Within DFT-PBE, WC-type NbN (space group P-6m2) (at 2.5 GPa) is found to have an average volume per atom of 10.8 Å³ per atom. Measurements on NbN (P-6m2) at ambient pressure find a volume of 10.44 Å³/atom (diffraction).
Within DFT (LDA), Cd3SeTe2 (space group P3m1) (-1.2% uniaxial strain along [0001]) is found to have a unit-cell parameter a of 4.469 Å, a c-axis lattice parameter of 10.75 Å, a mass density of 5.995 g/cm³, a mean nearest-neighbor separation of 2.690 Å, a min. Se–1NN distance of 2.603 Å and a longest Se bond length in the first coordination shell of 2.671 Å.
hafnium zirconate (space group #7) ((001) plane strained biaxially by -2.4%) was studied in DFT (r2SCAN), where its unit-cell parameter a equals 4.946 Å, its lattice parameter b equals 4.923 Å, its c-axis lattice parameter equals 5.340 Å, its mass density equals 8.525 g/cm³, its mean nearest-neighbor separation equals 2.042 Å and its min. O–1NN distance equals 2.007 Å.
Within PET-OMAD-S (machine-learned potential), GeSi5 (space group I-4m2) (at 4 GPa) is found to have a minimum optical phonon frequency ω_min at the Γ point (imaginary modes negative) of 97.56 1/cm.
Within PET-OMAD-S (machine-learned potential), Sn3Ge7C2 (space group Cm) is found to have a ΔHf of 0.43 eV/atom.
Within DFT-PBEsol, Pb₃Si₃C₄Ge₂ (space group #156) (at a pressure of 20 GPa) is found to have a density of states within about 0.4 eV of the Fermi energy of 0.171 states/eV per atom.
LaBi₂FeO₆ (space group #146) (at a pressure of 10 GPa) was studied in DFT (r2SCAN) (remark: doubtful), where its effective mass of electrons equals 4.04 m_e.
InBSi (space group P63/mmc) was studied in PET-OMAD-S (machine-learned potential), where its ΔHf equals 0.32 eV/atom.
Within DFT-PBE, GaIn₃O₆ (space group #148) is found to have an average volume per atom of 12.9 Å³ per atom.
Al₃PAsSb (space group #156) (-1% uniaxial strain parallel to [112̄0]) was studied in GW (G0W0 from PBE), where its computed E_gap equals 0.97 eV.
In₂GaAlN₄ (space group #115) was studied in DFT (LDA), where its average volume per atom equals 12.7 Å³ per atom.
Within DFT (LDA), NiAs-type MnSe (space group P63/mmc) (+2% biaxial strain in the (0001) plane, other dimensions held) is found to have a total magnetic moment per atom of 0.00 Bohr magnetons per atom.